Computed values

Ag3Pt, (010) film, ≈8-Å-thick layer, film plane {110} in the underlying cubic frame, outermost Ag exchanged for Cu by HSE06 => calculated bandgap 0.00 eV
PdPt5Te4S8 (P1) by r2SCAN+D3(BJ) (remark: doubtful: the gap is so narrow that the bands may be crossed or inverted) => calculated bandgap 0.10 eV
HfZrMoZn (P4mm), (110) surface, 9.5 Å film by HSE06 => calculated bandgap 0.00 eV
MoW5Ta (Fmm2) by HSE06 => calculated bandgap 0.00 eV
Cd4NaAs3 (R-3m), (11-20) face, film 4.4 angstroms in thickness by SOGGA => calculated bandgap 0.65 eV
Al2GeSe (Pmmm) by HSE06 => calculated bandgap 0.00 eV
BaFeTeO6 (P312), (11-20) surface, 10.2 Å film by HISS => calculated bandgap 2.45 eV
InGaAl4SbAs5 (Cm) by M06 => calculated bandgap 1.74 eV
Sr2GeO4 (P2_1/m), (110) face, film 7.9 angstroms in thickness by r2SCAN => calculated bandgap 3.17 eV
Al5Mn (P-62m), (10-10) face, film 16.2 angstroms in thickness by r2SCAN+rVV10 => calculated bandgap 0.00 eV
SnGe3Se3S (Amm2) by B3LYP => calculated bandgap 1.09 eV
Pd4SrSi2 (P4_2/mnm) by LDA => calculated bandgap 0.00 eV
CuPt2Co2 (Imm2), (010) face, film 7.2 angstroms in thickness by HSE06 => calculated bandgap 0.00 eV
NaSe (P63/mmc), (11-20) surface, 4.7 Å film by HSE06 => calculated bandgap 2.13 eV
GaIn4As2Sb3 (I-4m2), (100) face, film 4.4 angstroms in thickness by HSE06 => calculated bandgap 1.03 eV
AlPd2Sc4 (R-3m), (0001) face, film 14.7 angstroms in thickness by HSE06 => calculated bandgap 0.00 eV
Al12V (Im-3), (001) face, film 7.5 angstroms in thickness by PBEsol => calculated bandgap 0.00 eV
Y3LaBa3O9 (R3) by r2SCAN (remark: doubtful: the cells may differ in a second way, such as a distortion that only some of them made, so their differences needn't come from the stated change) => calculated bandgap 4.10 eV
Rb2PdH4 (P42/mnm) by DD-PBE0 => calculated bandgap 5.85 eV
orthorhombic InAgSe2 by HSE12s => calculated bandgap 1.23 eV [measured: InAgSe2 (I-42d): band gap 1.2 eV]
Ga4AlN2As3 (R3m), (11-20) surface, 3.7 Å film by BEEF-vdW => calculated bandgap 2.03 eV
SnTi2O6 (P-31m), (11-20) face, film 10.0 angstroms in thickness by r2SCAN+D3(BJ)-ATM => calculated bandgap 2.74 eV
YBa2S3 (P-3m1), (11-20) face, film 12.5 angstroms in thickness by HSE06 => calculated bandgap 0.00 eV
GaSb (I-4m2) by r2SCAN => calculated bandgap 0.00 eV [measured: GaSb (zincblende, F-43m): band gap 0.81 eV (4 K)]
In5Te2SeS2 (R-3m) by r2SCAN => calculated bandgap 0.00 eV
Sn4GaAl3Te4 (Pm) by LDA => calculated bandgap 0.00 eV
Ga6YCa2, (10-10) film, film thickness ca. 13 Å, Miller–Bravais indices {11-20} in the hexagonal parent, Sc substitution at the outermost Ca positions by r2SCAN => calculated bandgap 0.00 eV
Ni3Sr2 (Immm), (100) face, film 8.4 angstroms in thickness by HISS => calculated bandgap 0.00 eV
GaZnPdRh, (110) film, ~8 Å thick, outermost Ga replaced by Cd by PBEsol => calculated bandgap 0.00 eV
Pd2Mo (Cmcm) by SOGGA => calculated bandgap 0.00 eV
Pb2SrTe3 (P-3m1), (11-20) face, film 11.5 angstroms in thickness by HISS => calculated bandgap 1.47 eV
TaTlSe3 (Pnma), (001) face, film 7.4 angstroms in thickness by HSE06 => calculated bandgap 0.95 eV